{"compound": "ordered Si0.375Ge0.625", "space_group": "Pmm2, #25", "method": "PBEsol", "V/N [Å3/atom]": 22}
{"compound": "BaSrTi2O6", "space_group": "Amm2", "system": "on the lattice of BaCaTi2O6", "method": "r2SCAN", "average nearest-neighbor distance ⟨d_NN⟩ [angstrom]": 2.080, "Sr-site bond length averaged over the 5 nearest neighbours [angstrom]": 2.705}
{"compound": "MgSnN2", "space_group": "I-42d, #122", "method": "vdW-DF-cx", "minimum optical phonon frequency ω_min at the Γ point (imaginary modes negative) [cm^-1]": 164.3}
{"compound": "TiNbGe4", "space_group": "F222", "method": "PBE", "longest Nb–X distance (X = first-shell neighbor) [angstrom]": 2.910}
{"compound": "ZrMoCN", "space_group": "P-3m1", "method": "PBEsol", "ΔE_f [eV per atom]": -0.5}
{"compound": "FeCoNi2", "space_group": "Pmm2, #25", "system": "-1% biaxial strain in the (001) plane", "method": "MEAM (force field)", "total energy per atom referenced to zero strain [meV per atom]": 2.082, "average in-plane stress (tensile positive) [GPa]": -3.005}
{"compound": "NiCuSe2S2", "space_group": "P2/m, #10", "system": "+6.75% shear strain between [010] and [100]", "method": "PBEsol", "average DOS within approximately ±0.2 eV of the Fermi level [states/eV per atom]": 0.548, "total energy per atom referenced to zero strain [meV per atom]": 3.709, "shear stress τ [GPa]": 1.012}
{"compound": "L12-ordered Fe3Pt", "system": "-2% uniaxial strain along [001]", "method": "PBEsol", "V/N [Å3/atom]": 12, "experimental value": "unstrained Fe3Pt (Pm-3m): volume = 12.97 Å³/atom (diffraction)"}
{"compound": "InGaAlN3", "space_group": "Cm, #8", "method": "PET-OMat-S+D3(BJ) (machine-learned potential)", "minimum optical phonon frequency ω_min at the Γ point (imaginary modes negative) [cm^-1]": 96.50}
{"compound": "AlInO3", "space_group": "R3c", "method": "r2SCANh", "calculated E_g (direct) [eV]": 3.945}
{"compound": "Bi-II", "method": "PBEsol+D3(BJ)", "average DOS within approximately ±0.4 eV of the Fermi level [states/eV per atom]": 0.543}
{"compound": "ZrRuSi", "space_group": "P-62m, #189", "method": "r2SCAN", "average DOS within approximately ±0.2 eV of the Fermi level [states/eV per atom]": 0.426}
{"compound": "HfZr2N3", "space_group": "Immm", "system": "+2% biaxial strain in the (100) plane, other dimensions held", "method": "r2SCAN", "calculated VBM–CBM gap [eV]": 0.0}
{"compound": "ordered MoS0.5SeTe0.5", "space_group": "P3m1, #156", "system": "-1.5% biaxial strain in the (0001) plane", "method": "PBEsol", "hole conductivity effective mass (directional harmonic mean) [m0]": 1.250}
{"compound": "ordered Mg0.25Cd0.5Zn0.25Te", "space_group": "Cm, #8", "system": "-0.5% uniaxial strain along [001]", "method": "HSE06@PBE", "calculated E_g (direct) [eV]": 1.713}
{"compound": "PbHgTe2", "space_group": "R-3m, #166", "method": "PBE", "incompressibility [GPa]": 40}
{"compound": "GaAlNSb", "space_group": "Pmm2, #25", "method": "PBEsol", "V/N [Å3/atom]": 18}
{"compound": "ordered Hf0.6Zr0.4N", "space_group": "R-3m, #166", "system": "-2.25% biaxial strain in the (0001) plane, other dimensions held", "method": "PBEsol", "average nearest-neighbor distance ⟨d_NN⟩ [angstrom]": 2.208, "shortest Zr nearest-neighbour distance [angstrom]": 2.255, "longest Zr–X distance (X = first-shell neighbor) [angstrom]": 2.260}
{"compound": "ZrWN2", "space_group": "P-6m2, #187", "method": "PBEsol", "average DOS within approximately ±0.2 eV of the Fermi level [states/eV per atom]": 0.388, "avg. Fermi velocity v_F [10⁵ m/s]": 6.188}
{"compound": "SrIn2Ag", "space_group": "P4/mmm, #123", "method": "WC", "remark": "doubtful: it includes the strain energy of another functional's geometry", "ΔE_f [eV per atom]": -0.3}
{"compound": "Mn3PtZn4", "space_group": "Cmmm, #65", "method": "WC", "average DOS within approximately ±0.2 eV of the Fermi level [states/eV per atom]": 0.643, "DOS spin polarization near E_F [%]": -50.55, "largest local magnetic moment (spin contribution) [μB]": 3.270}
{"compound": "Li6CaCl8", "space_group": "Fm-3m, #225", "method": "SevenNet-0 (machine-learned potential)", "G_VRH [GPa]": 16.62, "E_Hill [GPa]": 42.02, "C11 [GPa]": 46.20, "C12 [GPa]": 21.37, "C44 [GPa]": 20.22, "ν_H": 0.264}
{"compound": "IrCo3", "space_group": "P-6m2, #187", "system": "-1% biaxial strain in the (0001) plane", "method": "revTPSS", "total magnetic moment per atom [μ_B/atom]": 1.3}
{"compound": "In3Cu5O4", "space_group": "C2, #5", "method": "PBE", "ΔE_f [eV per atom]": -0.4}
{"compound": "Sr2BiNbO6", "space_group": "I4/m", "system": "at 2.5 GPa", "method": "PBEsol", "calculated E_g (direct) [eV]": 2.070}
{"compound": "Cu3Br2I", "space_group": "I4/mmm, #139", "method": "GFN1-xTB (tight binding)", "V/N [Å3/atom]": 22}
{"compound": "HfP2S6", "space_group": "Fdd2", "method": "LAK", "hole conductivity effective mass (directional harmonic mean) [m0]": 1.671}
{"compound": "matlockite-type SrFCl", "space_group": "P4/nmm, #129", "method": "PBEsol", "V/N [Å3/atom]": 19, "experimental value": "volume = 19.74 Å³/atom (diffraction)"}
{"compound": "TaCo", "space_group": "Pm-3m, #221", "method": "PBEsol", "remark": "not the ground state", "total magnetic moment per atom [μ_B/atom]": 0.8}
{"compound": "ordered GaP0.2As0.8", "space_group": "R3m, #160", "method": "TPSS", "remark": "doubtful: it includes the strain energy of another functional's geometry", "ΔE_f [eV per atom]": -0.3}
{"compound": "zinc-blende ZnSe", "space_group": "F-43m", "system": "-1.2% uniaxial strain along [110]", "method": "PBE", "hole conductivity effective mass (directional harmonic mean) [m0]": 0.223, "total energy per atom referenced to zero strain [meV per atom]": 0.905, "σ (uniaxial, tension positive) [GPa]": -0.908, "experimental value": "unstrained ZnSe (zincblende, F-43m): hole mass = 0.6 m_e (300 K)"}
{"compound": "ScF3", "space_group": "Pm-3m, #221", "method": "PBE0", "calculated E_g (direct) [eV]": 9.914}